{"compound": "Sr3SiO", "space_group": "#62", "system": "Ge-for-Si substitution, substitution level 1/8", "method": "CAM-B3LYP", "theoretical largest energy gap near the Fermi level [eV]": 3.558, "theoretical ε(lowest unoccupied) − ε(highest occupied) [eV]": 3.558, "experimental value": "Sr3SiO (Pnma): optical gap 0.84 eV (from a Tauc plot for a direct gap, at room temperature, by diffuse reflectance, on a pressed powder)"}
{"compound": "ZrTa2WC4", "space_group": "#160", "method": "MACE-MPA-0 (machine-learned potential)", "heat of formation [eV atom⁻¹]": -0.5}